ordered Ga0.6Al0.4N (space group Imm2) by DD-RSH-CAM => calculated band gap E_g 4.38 eV [lab value: Ga0.6Al0.4N (alloy, wurtzite, P63mc): band gap = 4.22 eV (film, 295 K, optical transmission)]
ZrCuSiAs-type CeCuOSe, in the unit cell of CeCuOTe by BEEF-vdW => calculated band gap E_g 0.00 eV